First-principles data

With WC, we obtain for tetragonal AlInMnNi (space group P4/mmm) an average DOS within approximately ±0.2 eV of the Fermi level of 0.590 states/eV per atom, a spin polarization around the Fermi energy of -0.62 % and a largest single-site spin moment (m_max) of 2.740 μB.

With DFT-r2SCAN, we obtain for tetragonal Co₂Pt₃Si₁₀ (space group I4/mmm) (-2.4% biaxial strain in the (001) plane) an out-of-plane strain ε⊥ for the (001) orientation of 3.154 %.

With PET-OMat-S+D3(BJ) (machine-learned potential), we obtain for HfPtSe4 (space group P2/m) (+2% biaxial strain in the (100) plane) a cell volume per atom of 23.0 A^3/atom.

Calculations on wurtzite GaSb (space group P63mc) with DFT-PBEsol yield a cell volume per atom of 28.6 A^3/atom.

With AM05, we obtain for cubic Hg₃Sb₂ (space group Pn3̄m) (remark: doubtful) an average DOS within approximately ±0.2 eV of the Fermi level of 0.466 states/eV per atom.

Calculations on anti-Ruddlesden-Popper Ba₄Sb₂O (space group I4/mmm) with PBE0@PBE yield a calculated minimum direct band gap of 1.855 eV.

With DFT-PBEsol, we obtain for low cristobalite (SiO₂) a lattice constant a of 5.031 Å, a cell parameter along the c axis of 7.015 Å, a ρ of 2.247 g/cm^3, an average nearest-neighbor distance ⟨dNN⟩ of 1.619 Å, a minimum first-shell distance around Si of 1.619 Å and a largest Si–ligand distance in the first coordination shell of 1.619 Å. In the lab, SiO2 (P41212) shows a = 4.97, c = 6.93 Å (low cristobalite) and a density of 2.26 g/cm³ (cristobalite, X-ray density, phase in fly ash sintered at 1200 C, X-ray diffraction).

With DFT-PBE, we obtain for monoclinic Y₅InN₆ (space group P2/m) a calculated minimum direct band gap of 0.643 eV.

Calculations on monoclinic ordered CuIn₀.₅Al₀.₅O₂ (space group C2/m) (+1% uniaxial strain along [100], other dimensions held) with DFT (LDA) yield a calculated Eg of 0.91 eV.

With PET-MAD-S 1.6 (machine-learned potential), we obtain for hexagonal InTl₃C₃ (space group P6̄m2) a bulk modulus K of 68 GPa.

With SevenNet-0 (machine-learned potential), we obtain for Rb2AgCrF6 (space group Fm-3m) (-2% uniaxial strain along [110]) a cell volume per atom of 17.0 A^3/atom.

Calculations on tetragonal LiGaO₂ (space group P4/mmm) (-0.8% uniaxial strain along [001]) with HSE06@PBE yield a calculated minimum direct band gap of 3.388 eV. When unstrained LiGaO2 (orthorhombic, Pna21) is measured, the band gap is 5.6 eV.

Calculations on tetragonal CaNbO₂S (space group P4/mmm) with MACE-MPA-0 (machine-learned potential) (remark: without LO-TO splitting) yield a highest optical phonon frequency at Γ of 490 cm⁻¹.

Calculations on rhombohedral Zr₅C₂N₃ (space group R3̄m) with PET-OMat-S (machine-learned potential) yield an elastic tensor component C44 of 154.6 GPa.

Calculations on H2MnO2 (space group C2/m) with PBE0 yield a calculated Eg of 3.89 eV.

With PET-MAD-S 1.6 (machine-learned potential), we obtain for rhombohedral AuGaPAs (space group R3m) an E_form of -0.09 eV atom⁻¹.

Calculations on 1H-CaAlSi (space group P-6m2) (+1.5% biaxial strain in the (0001) plane, other dimensions held) with MACE-MPA-0 (machine-learned potential) yield a strain energy of 5.934 meV/atom and a half-trace of the in-plane stress tensor (compression negative) of 2.696 GPa.

Calculations on cubic Ni₄TiPbO₈ (space group F4̄3m) (on the lattice of Ni4TiGeO8) with DFT-PBEsol (remark: doubtful) yield an average DOS within approximately ±0.4 eV of the Fermi level of 0.296 states/eV per atom and a spin polarization around the Fermi energy of 28.54 %.

With DFT-PBEsol, we obtain for monoclinic ZrTa₇C₈ (space group P2/m) an average DOS within approximately ±0.4 eV of the Fermi level of 0.311 states/eV per atom.

With DFT-PBEsol, we obtain for orthorhombic TiHf₂NbSe₈ (space group Cmm2) an average DOS within approximately ±0.4 eV of the Fermi level of 0.440 states/eV per atom.

Calculations on orthorhombic In₂GaAl₄P₇ (space group Imm2) with MACE-MPA-0 (machine-learned potential) yield a G_Hill of 40.55 GPa and a Hill-averaged Young's modulus of 105.2 GPa.

With DFT-PBEsol, we obtain for rhombohedral SnZrO₃ (space group R3m) (-1% biaxial strain in the (0001) plane) a cell volume per atom of 14.3 A^3/atom.

With PBE+U, we obtain for triclinic Mn₄AlSiO₈ (space group P1̄) an E_form of -2.53 eV atom⁻¹.

With DFT-PBEsol, we obtain for CO2 (space group P3121) (at 4 GPa) a cell volume per atom of 7.0 A^3/atom. Experimentally, CO2 (Pa-3) at ambient pressure has a volume of 14.82 Å³/atom (150 K, diffraction).